crystal & symmetry & case & method & remark & result & observed \\
\hline
SnSi2 & No. 141 & -2.25% equibiaxial strain in (001), other strain components zero & GFN1-xTB (tight binding) & - & strain energy Es 13.79 meV/atom; average in-plane stress (tensile positive) -4.128 GPa & - \\
MgPb4Se2S3 & No. 44 & - & r²SCAN & doubtful & ⟨ε∞⟩ 12.41; directionally averaged long-wavelength refractive index 3.522 & - \\
lanthanum zinc titanate (La2ZnTiO6) & No. 148 & - & MACE-MPA-0 (machine-learned potential) & - & cell volume per atom 12.6 Å^3/atom & La2ZnTiO6 (P21/c): volume 12.33 Å³/atom (diffraction) \\
MgZnO2 & No. 12 & under uniaxial strain of -3% in the [010] direction, other dimensions fixed & DFT-LDA & - & strain energy Es 9.343 meV/atom; uniaxial stress (+ tensile, − compressive) -11.19 GPa & - \\